DFT results

ScBiS2 in C2/c, monoclinic | HSE06 | computed VBM–CBM gap 0.00 eV
theta-alumina | rigid-ion Morse (force field) | cell volume per atom 8.9 Å^3/atom [experiment: volume = 9.37 Å³/atom (diffraction)]